Calculations on Cd3HgS4 (space group Cm) with SevenNet-l3i5 (machine-learned potential) yield a formation energy of -0.5 eV per atom. With PET-MAD-S 1.6 (machine-learned potential), we obtain for Mg4S2SeTe (space group P3m1) a formation energy of -1.4 eV per atom. Calculations on Ni3Sn4 (space group C2/m) with DFT-LDA (remark: doubtful: it includes the strain energy of another functional's geometry) yield a formation energy of -0.3 eV per atom. As measured, it has a formation enthalpy of -168 kJ/mol (solution calorimetry in liquid tin). With vdW-DF-C09, we obtain for SnSb2Se2Te2 (space group R3m) (remark: doubtful: it includes the strain energy of another functional's geometry) a formation energy of -0.2 eV per atom. With DFT-LDA, we obtain for In6Ga6TeS2Se9 (space group P31m) (remark: doubtful: it includes the strain energy of another functional's geometry) a formation energy of -0.5 eV per atom. With GGA-PBEsol, we obtain for GaHg (space group P213) (remark: doubtful: it includes the strain energy of another functional's geometry) a formation energy of 0.1 eV per atom. Calculations on Ge3Si7 (space group Cm) with RPBE (remark: doubtful: it includes the strain energy of another functional's geometry) yield a formation energy of 0.0 eV per atom. With MACE-MPA-0 (machine-learned potential), we obtain for Mg2CdZnO4 (space group Amm2) a formation energy of -2.0 eV per atom. With SevenNet-0 (machine-learned potential), we obtain for Nb3Co8 (space group C2/m) a formation energy of -0.1 eV per atom. With SevenNet-0 (machine-learned potential), we obtain for Na3AgTa2Sb2O12 (space group R3) a formation energy of -2.0 eV per atom. Calculations on LaSc2GaO6 (space group R3) with GGA-PBEsol yield a formation energy of -3.1 eV per atom. Calculations on Ba10InAl10Bi (space group Pmm2) with GGA-PBEsol yield a formation energy of -0.4 eV per atom. Calculations on WTiC2 (space group R-3m) with RPBE (remark: doubtful: it includes the strain energy of another functional's geometry) yield a formation energy of -0.4 eV per atom. With r²SCAN, we obtain for ScGe2SbSe5 (space group P3m1) (remark: doubtful: it includes the strain energy of another functional's geometry) a formation energy of -0.7 eV per atom. With DFT-LDA, we obtain for Fe2CoNiB4 (space group Pm) a formation energy of -0.5 eV per atom. With GGA-PBEsol, we obtain for Ge2SiN4 (space group Pm) (remark: doubtful) a formation energy of -0.5 eV per atom.